Computed values

formula; space group; system; theory; remark; theoretical VBM–CBM gap [eV]; observed
monoclinic In4AsSb3; Cm; -; LAK; doubtful: the gap is so narrow that the bands may be crossed or inverted; 0.14; -
monoclinic Ta2W2S5Se3; Cm; (100) biaxial strain, ε = +4.5%; r2SCAN; -; 0.00; -
trigonal W4S5Se3; P3m1; -; PBE0@PBE; -; 1.84; -
SbNbSe4; -; 2D sheet, isotropic in-plane strain of +1.5%; PBE; -; 0.00; -
SnGeS2; -; 2D sheet, fixed SnGeSe2 cell; HSEsol; -; 2.34; -
hexagonal GdYN2; P-6m2; -; HSEsol; -; 1.03; -
1T-SnSe2; -; -; GW (G0W0@LDA); -; 0.69; band gap 0.97 eV (trigonal)
tetragonal HfCr2N3; I4/mmm; -; PBEsol; -; 0.00; -
tetragonal In2AlAs2Sb; I-4m2; -; r2SCAN; -; 0.45; -
cubic HfSiO4; F-43m; -; GLLB-SC; -; 9.55; HfSiO4 (amorphous): band gap 6.0 eV
Sr2NbSnO6; P4/mmm; at 6 GPa; PBEsol; -; 0.00; -
hexagonal KNbS2; P6_3/mmc; -; GW (G0W0@PBEsol); -; 1.24; -
SnHfO2S; P4/mmm; at 2 GPa; PBEsol; -; 0.58; -
monoclinic RuPdNi2Ge4; Pm; (001) biaxial strain, ε = -1.5%; PBEsol; -; 0.00; -
zinc-blende InP; F-43m; -; GW (G0W0@PBEsol); -; 1.15; band gap 1.3 eV (sphalerite)
orthorhombic HfTiW2Mo2; Imm2; (001) biaxial strain, ε = +1%; PBEsol; -; 0.00; -
Ru11Mo; Pmm2; +3% uniaxial strain along [100]; vdW-DF-C09; -; 0.00; -
orthorhombic Ge2HfTiO6; Pmm2; -; RPBE; -; 1.65; -
orthorhombic HfTi3Si8; Amm2; (100) biaxial strain, ε = -2%; PBEsol; -; 0.00; -
KLaTi2O6; I-42m; -; GW (G0W0@PBEsol); -; 3.50; -
tetragonal TiCd; P4/nmm; -; LDA; -; 0.00; -
orthorhombic Cs2Pb2Br3I3; Cmmm; under biaxial strain of +1.5% in the (010) plane, other dimensions fixed; PBE; -; 1.48; Cs2Pb2Br3I3 (alloy, Pnma): band gap 2.17 eV (film, 295 K, optical absorption)
orthorhombic Pb3ZrSn2O9; Cmmm; -; r2SCAN+rVV10; -; 3.10; -
hexagonal K5AgSe3; P-62m; -; HSE06; -; 1.90; -